PBE run on MgCdIn4O8 in F-43m finished: calculated band gap = 1.3 eV
PBEsol run on cubic perovskite PbHfO3 finished: enthalpy of formation = -2.6 eV/atom
RPBE run on WAsBr in P-6m2 finished: N(E) within ~0.2 eV of E_F = 0.746 states/eV per atom
r2SCAN run on V3Pb in P63/mmc finished: volume per atom = 16 A^3/atom; vs expt.: V3Pb (Pm-3n): volume 15.04 Å³/atom (diffraction)
SevenNet-0 (machine-learned potential) run on Gd2AuSb4 in P-4m2 finished: volume per atom = 27 A^3/atom
PBEsol run on Li2GeO3 in Cmc2_1 finished: lattice parameter a = 9.603 Å, b-axis lattice constant = 5.459 Å, lattice constant c = 4.851 Å, mass per unit volume = 3.514 g/cm3, average nearest-neighbour interatomic distance = 1.808 Å; vs expt.: a = 9.634, b = 5.481, c = 4.843 Å (diffraction, on the paper's own axes), density 3.5 g/cm³ (single crystal, 293 K, ultrasonic velocity)
PBEsol+SOC run on fluorite-type PtAl2 in Fm-3m, (001)-plane biaxial strain: -2% finished: N(E) within ~0.2 eV of E_F = 0.390 states/eV per atom, mean Fermi velocity ⟨v_F⟩ = 9.368 10⁵ m/s
PBE run on CoGe in P213, on the lattice of CoSi finished: calculated band gap = 0.0 eV
PBEsol run on Ni5Zn4Ga in P4/m finished: N(E) within ~0.2 eV of E_F = 0.534 states/eV per atom
LDA run on 2H-ZnS, -3% strain along [11-20], no Poisson relaxation finished: total energy per atom referenced to zero strain = 7.135 meV atom⁻¹, uniaxial stress (tension positive) = -4.089 GPa
MACE-MPA-0+D3(BJ) (machine-learned potential) run on ZnCuSn2O6 in Cm (remark: doubtful: it relaxed to a cell whose proportions differ from the given one's by over 8%) finished: bulk elastic modulus = 74 GPa
r2SCAN+rVV10 run on cubic BaRuO3 finished: N(E) within ~0.2 eV of E_F = 0.252 states/eV per atom, spin polarization around the Fermi energy = -50.81 %, largest local spin magnetic moment μ_spin = 1.648 μ_B
PBEsol run on MnFe2Ni9 in P-3m1, +3% uniaxial strain along [11-20], other dimensions held finished: N(E) within ~0.4 eV of E_F = 0.837 states/eV per atom, spin polarization around the Fermi energy = -36.16 %, largest local spin magnetic moment μ_spin = 3.150 μ_B, total energy per atom referenced to zero strain = 10.82 meV atom⁻¹, uniaxial stress (tension positive) = 10.15 GPa
MS2 run on Sn5SiGe6 in P3m1, -3% biaxial strain in the (11-20) plane finished: mean in-plane stress σ_∥ (positive = tensile) = -3.900 GPa
PBE run on AgZn2InTe4 in I-42m (remark: doubtful: it includes the strain energy of another functional's geometry) finished: enthalpy of formation = -0.3 eV/atom
r2SCAN+D3(BJ) run on Sn5MgO6 in P4mm, (001)-plane biaxial strain: +1.6% finished: directionally averaged hole effective mass (harmonic mean) = 1.482 m_e, total energy per atom referenced to zero strain = 4.826 meV atom⁻¹, mean in-plane stress σ_∥ (positive = tensile) = 2.900 GPa
r2SCAN run on Ag2CoInF7 in Imma finished: largest local spin magnetic moment μ_spin = 2.770 μ_B
PBE run on AgCu2Sn in Fm-3m (remark: without LO-TO splitting) finished: highest optical phonon frequency at Γ = 149 1/cm
PBE run on Sr2AgGaO4 in P4/mmm, strained +1.5% in shear between [110] and [001] finished: total energy per atom referenced to zero strain = 0.159 meV atom⁻¹, τ = 0.224 GPa
PET-OMAD-S (machine-learned potential) run on Cd4SeTe3 in P-4m2 finished: volume per atom = 33 A^3/atom
PBE+D3(BJ) run on SnGeGaSb3Te8 in Pm, +1.2% [010] uniaxial strain (remark: doubtful) finished: total energy per atom referenced to zero strain = 0.488 meV atom⁻¹
optB86b-vdW+U run on BaSrHf2O6 in Fm-3m finished: calculated lowest direct band-gap energy E_dir = 3.693 eV
PET-OMAD-S (machine-learned potential) run on TaNbMo4P6 in Cm, ε_biax = -4.5% in the (100) plane, all other strains zero finished: total energy per atom referenced to zero strain = 107.8 meV atom⁻¹, mean in-plane stress σ_∥ (positive = tensile) = -29.43 GPa
SevenNet-0 (machine-learned potential) run on GdLaO3 in P3m1 finished: bulk elastic modulus = 117 GPa